DFT results

1. InGaN2 (Cm): GW (G0W0@PBEsol) calculated band gap 1.10 eV [experiment: In0.5Ga0.5N (alloy, wurtzite, P63mc): band gap = 1.75 eV (film, 295 K, optical absorption)]